orthorhombic ordered Mg₀.₅Zn₀.₅O in Fmm2, No. 42 was studied in vdW-DF-cx, where its volume equals 12.2 Å³ per atom.

Within PET-OMAD-S (machine-learned potential), rhombohedral Ni₃Cu₃In₂ intermetallic in R3m, No. 160 (at 3 GPa) is found to have a volume of 12.8 Å³ per atom.

Within SevenNet-0+D3(BJ) (machine-learned potential), orthorhombic AlB₃N₄ in Imm2, No. 44 (at 0.5 GPa) is found to have a volume of 9.6 Å³ per atom.

Within PET-OMAD-S (machine-learned potential), ZnGaS2Cl in P2/m (at 1.5 GPa) is found to have a volume of 19.1 Å³ per atom.

Within Stillinger-Weber (force field), tetragonal ordered CdS₀.₅Se₀.₅ in P4̄m2, No. 115 (-3.6% biaxial strain in the (001) plane) is found to have a volume of 25.1 Å³ per atom.

Experiment gives Cu2O (Pn-3m) a volume of 12.97 Å³/atom (diffraction). cuprite (cuprous oxide) was studied in GGA-PBE, where its volume equals 13.3 Å³ per atom.

tetragonal InCuO (indium copper oxide) in P4₃22, No. 95 was studied in r²SCAN, where its volume equals 18.1 Å³ per atom.

trigonal CdSiN₂ in P3m1, No. 156 was studied in PBE+D3(BJ), where its volume equals 12.1 Å³ per atom.

Within GGA-PBE, Dy2Co17B3 in R-3m is found to have a volume of 11.9 Å³ per atom.

As measured, LiCl (Fm-3m) has a volume of 17.00 Å³/atom (diffraction). Within PBEsol+D3(BJ), rock-salt LiCl in Fm-3m is found to have a volume of 15.5 Å³ per atom.

monoclinic La₄O₃S₃ in P2/m, No. 10 (at 1.5 GPa) was studied in PET-MAD-S 1.6 (machine-learned potential), where its volume equals 21.3 Å³ per atom.

orthorhombic ordered InSb₀.₅As₀.₅ in I2₁2₁2₁, No. 24 was studied in GGA-PBE, where its volume equals 32.9 Å³ per atom.

Within SCAN, rhombohedral MgAl₂SnO₆ (magnesium aluminum tin oxide) in R32, No. 155 (at 4 GPa) is found to have a volume of 9.3 Å³ per atom.

Experiment gives InI (Cmcm) a volume of 37.35 Å³/atom (diffraction). Within r²SCAN, InI in Cmcm is found to have a volume of 37.9 Å³ per atom.

Within DFT-LDA, monoclinic ordered ZnGa₀.₅Al₁.₅O₄ in Cm, No. 8 is found to have a volume of 9.8 Å³ per atom.

Within r²SCAN, TiNbRu2 in Fm-3m (at 10 GPa) is found to have a volume of 14.6 Å³ per atom.